Simulation summary

compound	symmetry	case	functional	remark	result	lab value
CsLiCdTeSe	C2221	-	PET-OMat-S (machine-learned potential)	-	heat of formation -0.99 eV atom⁻¹	-
intermetallic WPt₂	Immm, orthorhombic	-	DFT-PBEsol	-	heat of formation -0.37 eV atom⁻¹	-
strontium iron oxide SrFe₂O₆	P3̄1m, trigonal	-	AM05	not the ground state	highest Γ-point phonon frequency of the simulation cell 663.2 1/cm; highest spin magnetic moment among all atomic sites 2.235 Bohr magnetons	-
intermetallic TiZnIn₂	P4/mmm, tetragonal	at the lattice parameters of ScZnIn₂	WC	doubtful: differences from other cells or methods may come from unequal k-meshes, smearings or other settings	min. optical phonon freq. at Γ (imag. as negative) 85.87 1/cm	-
delafossite CuInO2	R-3m	+1.2% shear strain between [0001] and [1-100]	DFT-r2SCAN	-	min. optical phonon freq. at Γ (imag. as negative) 127.2 1/cm	-
cobalt silicide Co₂Si	Fm3̄m, cubic	under biaxial strain of +1% in the (001) plane	OFR2	-	calculated band gap Eg 0.00 eV	unstrained Co2Si (Pnma): band gap 0 eV (metallic, no gap)
CaO2	Pna21	-3% biaxial strain in the (001) plane	DFT-r2SCAN	-	εs 8.8	-
intermetallic ZrAgIn₂	P4/mmm, tetragonal	-	DFT-r2SCAN	-	atomic volume 20.8 Å^3/atom	-
ordered Au₂Sn₀.₅Si₀.₅Bi₂	Pm, monoclinic	+1.5% biaxial strain parallel to (001), zero out-of-plane strain	DFT-r2SCAN	without LO-TO splitting	highest phonon wavenumber at q = 0 (without LO–TO splitting) 304 1/cm	-
ordered In₀.₂₅Ga₀.₇₅N	Amm2, orthorhombic	-	r2SCAN0	-	calculated band gap Eg 2.93 eV	In0.25Ga0.75N (alloy, P63mc): band gap 2.55 eV (film, 105 nm, 295 K, optical transmission)
potassium hafnium hydride K₂HfH₆	P6̄2m, hexagonal	+1.5% biaxial strain parallel to (0001), zero out-of-plane strain	DFT-r2SCAN	without LO-TO splitting	highest phonon wavenumber at q = 0 (without LO–TO splitting) 1399 1/cm	-
intermetallic ZnSc₄Zr	P4/mmm, tetragonal	-	rMS-RPBEl	-	density of states within about 0.2 eV of the Fermi energy 1.144 states/eV per atom	-
intermetallic Ti₂TaRh₃	P4/mmm, tetragonal	-	DFT-HSE06	-	heat of formation -0.82 eV atom⁻¹	-
ordered Ta₀.₅Nb₀.₅Pd₂	C2/m, monoclinic	-	WC	doubtful: it includes the strain energy of another functional's geometry	formation energy referenced to the Immm phases of TaPd₂ and NbPd₂ 0.592 meV/atom	-
InGaMo2O8	P-3m1	-	BLYP	-	min. optical phonon freq. at Γ (imag. as negative) -39.08 1/cm	-
WC-type ZrSe	P6̄m2, hexagonal	-	DFT-r2SCAN	-	density of states within about 0.4 eV of the Fermi energy 0.156 states/eV per atom	-
ordered In₀.₂₅Ga₀.₇₅P	P3m1, trigonal	-	DFT (LDA)	-	atomic volume 21.0 Å^3/atom	-
Ni5Sb	Cmmm	-	PET-OMat-S (machine-learned potential)	-	min. optical phonon freq. at Γ (imag. as negative) 132.5 1/cm	-
silver gallium iodide AgGaI₄	I4̄, tetragonal	-	DFT-HSE06	-	calculated band gap Eg 3.45 eV	-
ordered LaLuP₀.₅Sb₀.₅Bi	P2/m, monoclinic	-	r2SCAN+SOC	-	density of states within about 0.4 eV of the Fermi energy 0.188 states/eV per atom	-
ordered ScSBr₀.₅I₀.₅	Pmm2, orthorhombic	-	PET-OMat-S+D3(BJ) (machine-learned potential)	-	K0 25 GPa	-
ordered Ga₀.₅Al₁.₅Se₀.₅Te₂.₅	Pm, monoclinic	-	rVV10	-	atomic volume 30.1 Å^3/atom	-
yttrium hafnium nitride YHf₂N₃	P3̄m1, trigonal	ε_[0001] = -2%, uniaxial	DFT-HSE06	-	calculated band gap Eg 0.00 eV	-
In₇As₅Sb₂	I4̄m2, tetragonal	-	PET-OMat-S (machine-learned potential)	-	atomic volume 31.6 Å^3/atom	-